Calculated properties

| Formula | Symmetry | Case | Method | Remark | Calculated band-gap energy [eV] | experiment |
|---|---|---|---|---|---|---|
| cubic CoSb$_{3}$ | #204 | - | DFT (PBE) | doubtful: the gap is so narrow that the bands may be crossed or inverted | 0.14 | band gap 0.04 eV (skutterudite, single crystal, Shubnikov-de Haas) |
| rhombohedral TlBiS$_{2}$ | #166 | - | mBJ | - | 1.08 | band gap 0.4 eV |
| rhombohedral PbAl$_{2}$ZrO$_{6}$ | #155 | - | B3LYP | - | 3.67 | - |
| C40 TaSi$_{2}$ | #180 | - | r²SCAN+rVV10 | - | 0.00 | band gap 0 eV (a metal, no gap) |
| trigonal ordered W$_{0.5}$Mo$_{0.5}$Se$_{1.5}$Te$_{0.5}$ | #156 | -2.25% uniaxial strain along [1-100], other dimensions held | GW (G0W0@LDA) | doubtful | 0.39 | - |
| CsCaI2Br | Pmmm | +2% biaxial strain in the (001) plane | HSE06@PBE | - | 4.63 | - |
| orthorhombic LiCuS$_{2}$ | #58 | - | optB86b-vdW | - | 0.38 | - |
| tetragonal Al$_{3}$PAs$_{2}$ | #119 | +2.4% uniaxial strain along [001] | DFT (PBEsol) | - | 1.28 | - |
| monoclinic ordered GaP$_{0.5}$As$_{0.5}$ | #8 | - | DFT (PBE) | - | 1.20 | GaP0.5As0.5 (alloy, F-43m): band gap 2.0 eV (300 K) |
| Hf2TiO6 | P-3m1 | - | HSE03 | - | 3.22 | - |
| triclinic Ge$_{6}$STe$_{5}$ | #1 | - | MS2 | - | 0.44 | - |
| monoclinic ordered GeS$_{0.375}$Se$_{0.5}$Te$_{0.125}$ | #6 | - | PBE0@PBE | - | 1.63 | - |